Calculated properties

rMS-RPBEl run on Fe2P2O7 (C2/m) finished: magnetic moment = 0.73 Bohr magnetons per atom
DFT (PBEsol) run on PtMn2W (P4/mmm), +0.8% [110] uniaxial strain finished: magnetic moment = 0.47 Bohr magnetons per atom
DFT-LDA run on Bi2CoO6 (P-31m) finished: magnetic moment = 0.35 Bohr magnetons per atom
DFT (PBEsol) run on Pt2Co5Mn (I4/mmm) finished: magnetic moment = 1.45 Bohr magnetons per atom
BLYP run on Cr2LuSi2 (I4/mmm) finished: magnetic moment = 0.00 Bohr magnetons per atom
HSEsol run on L10 NiPt (P4/mmm) finished: magnetic moment = 0.74 Bohr magnetons per atom; vs measured: Ni0.5Pt0.5 (alloy, Fm-3m): saturation moment per atom = 0.22 μB (average moment per atom)
HSE06 hybrid DFT run on MnAl (Pm-3m), +2% biaxial strain in the (111) plane finished: magnetic moment = 1.84 Bohr magnetons per atom
r2SCAN meta-GGA run on AlB2-type CrB2 (P6/mmm), +0.75% (11-20) biaxial strain finished: magnetic moment = 0.68 Bohr magnetons per atom
AM05 run on B19 AuTi, +1.5% (001) biaxial strain finished: magnetic moment = 0.21 Bohr magnetons per atom
r2SCAN-L run on Mn3Ge (P63/mmc) finished: magnetic moment = 1.26 Bohr magnetons per atom; vs measured: Mn3Ge (D0_22, I4/mmm): saturation moment per atom = 0.23 μB (298 K, composition Mn3.4Ge)
RS-DDH run on Re2NiO8 (P-3m1) finished: magnetic moment = 0.18 Bohr magnetons per atom
r2SCAN meta-GGA run on PtCuNi2 (P4/mmm) finished: magnetic moment = 0.41 Bohr magnetons per atom
WC run on hexagonal FeInO3, at a pressure of 9 GPa (remark: not the ground state) finished: magnetic moment = 0.88 Bohr magnetons per atom
BEEF-vdW run on PtVTe4 (P-3m1) finished: magnetic moment = 0.26 Bohr magnetons per atom
DFT (PBEsol) run on AlRuBiLaO6 (R3) finished: magnetic moment = 0.10 Bohr magnetons per atom
rVV10 run on MoTaS3Te (P3m1), -1% (0001) biaxial strain (remark: doubtful: two programs disagree under rVV10) finished: magnetic moment = 0.12 Bohr magnetons per atom
HSE06 hybrid DFT run on CoSi (Immm), on the lattice of RuSi finished: magnetic moment = 0.69 Bohr magnetons per atom
DFT (PBEsol) run on CoNiAg (I4mm) finished: magnetic moment = 0.76 Bohr magnetons per atom
PBEsol+SOC run on Co2ZnSn (Fm-3m), +2.4% biaxial strain in the (110) plane finished: magnetic moment = 0.11 Bohr magnetons per atom
DFT-LDA run on NiMn2Cr (Fm-3m), +2.4% (001) biaxial strain (remark: doubtful) finished: magnetic moment = 0.91 Bohr magnetons per atom
r2SCAN+D3(BJ) run on TiAu2 (I4/mmm), -2.4% biaxial strain in the (100) plane finished: magnetic moment = 0.16 Bohr magnetons per atom
r2SCAN meta-GGA run on CoCu5 (P4/mmm), on the lattice of CoPt5 finished: magnetic moment = 0.35 Bohr magnetons per atom
HSE03 run on Ni5Co (P4/mmm), -1.6% [110] uniaxial strain finished: magnetic moment = 1.04 Bohr magnetons per atom
HSEsol run on full-Heusler Co2FeGe finished: magnetic moment = 1.50 Bohr magnetons per atom; vs measured: saturation moment per atom = 1.48 μB (Heusler)